Calculated properties

crystal & symmetry & case & theory & remark & atomic volume [Å³ per atom] & measured \\
\hline
SeTe4Zn5 & R3m & - & Stillinger-Weber (force field) & - & 27.2 & - \\
B2Ga3N5 & I-4m2 & - & LAK & - & 9.2 & - \\
cubic barium zirconate & Pm-3m & uniaxial strain ∥ [001]: +2.4% & rigid-ion Morse (force field) & - & 15.0 & unstrained BaZrO3 (Pm-3m): volume 14.73 Å³/atom (diffraction) \\
half-Heusler yttrium palladium bismuthide & - & uniaxial strain ∥ [110]: +2% & PET-MAD-S 1.6 (machine-learned potential) & - & 25.1 & - \\
Li-Dy-Ni compound Li2Dy3Ni2 & Pbcm & - & PBE & - & 20.3 & - \\
SnGeO4 & P2/c & +2% biaxial strain in the (001) plane & PBE & - & 11.2 & - \\
Ir-Cu-Sn compound IrCu2Sn & R3m & P = 2.5 GPa & PET-OMat-S (machine-learned potential) & - & 14.6 & - \\
GaO7ScSi2 & C2 & P = 15 GPa & PET-OMAD-S (machine-learned potential) & - & 10.0 & - \\
Cd2Bi2S4IBr & Cm & +2.4% biaxial strain in the (001) plane & r2SCAN & - & 27.2 & - \\
lithium niobium bismuth oxide (Li2NbBiO6) & R-3 & uniaxial strain ∥ [0001]: +1.5% & PET-OMAD-S+D3(BJ) (machine-learned potential) & - & 11.0 & - \\
K-Al-Ga compound KAl2Ga & F-43m & - & r2SCAN & - & 21.9 & - \\
BaSrTiSnO6 & Pmmm & at 2.5 GPa & PBE & - & 13.2 & - \\
Al2NP & P-6m2 & - & LDA & - & 19.1 & - \\
Fe-Co-Pd compound Fe2CoPd & Cmmm & biaxially strained by -1% in the (010) plane & PBEsol & - & 12.0 & - \\
manganese phosphide (MnP) & Pnma & - & revPBE & - & 12.3 & volume 12.34 Å³/atom (diffraction) \\
scandium gallium nitride (ScGaN2) & P4/mmm & - & optB88-vdW & - & 10.7 & - \\
indium aluminum gallium oxide (InAlGa2O6) & Cm & - & PBEsol & - & 11.1 & - \\
F3KOV & C2/m & - & PBE+U & - & 15.9 & - \\
BaCCd2Se & P3m1 & biaxially strained by +1% in the (0001) plane & PBEsol & - & 23.4 & - \\
ScAlN2 & R-3m & +2% biaxial strain in the (11-20) plane & vdW-DF-cx & - & 10.2 & - \\
Pb4SSeTe2 & Pm & - & LDA & - & 29.7 & - \\
Mn-Fe compound MnFe3 & C2/m & biaxially strained by +1% in the (001) plane & PET-OMat-S (machine-learned potential) & - & 11.1 & - \\
Ni2In-type dicobalt germanide & - & P = 10 GPa & PBEsol & - & 10.7 & - \\
SSb4Te5 & Pm & - & PET-OMAD-S+D3(BJ) (machine-learned potential) & - & 28.4 & - \\
SnGe2SiO8 & Cmmm & - & MACE-MPA-0 (machine-learned potential) & - & 9.9 & - \\
V2NbTa2C5 & Immm & +1.2% uniaxial strain along [010] & PBE & - & 10.6 & - \\
hafnium zirconium niobium nitride (HfZrNbN3) & Imm2 & - & PET-MAD-S 1.6 (machine-learned potential) & - & 11.6 & - \\
HfZr2TaSi4 & Pmmm & at 4.5 GPa & PBE & - & 16.9 & - \\
hafnium zirconium tantalum silicide (HfZrTa2Si4) & Pmm2 & - & r2SCAN & - & 16.9 & - \\
C2Ge2PbSi3 & Pm & - & SevenNet-l3i5 (machine-learned potential) & doubtful: it relaxed to a cell whose proportions differ from the given one's by over 8% & 17.6 & - \\
C4Si3Sn & Amm2 & uniaxial strain ∥ [100]: +0.8% & GFN1-xTB (tight binding) & - & 11.7 & - \\
tantalum niobium vanadium oxide (Ta2NbVO10) & Pm & biaxially strained by +1% in the (100) plane & PBE & - & 14.0 & - \\